* Hf2N2Se (P63/mmc), +1.6% biaxial strain in the (0001) plane: mBJ direction-averaged hole mass mh (harmonic mean) 0.486 m₀
* Li2HfF6 (P-31m), at 6 GPa: rev-vdW-DF2 V/N 10 Å³/atom [experimental value: Li2HfF6 (P-31m) at ambient pressure: volume = 11.06 Å³/atom (293 K, diffraction)]
* AlGa3S2SeTe (P1): HSE06+D3 computed band gap Eg 1.8 eV
* Sr2CuPd3P4 (P-4m2), -3% biaxial strain in the (001) plane: r2SCAN V/N 17 Å³/atom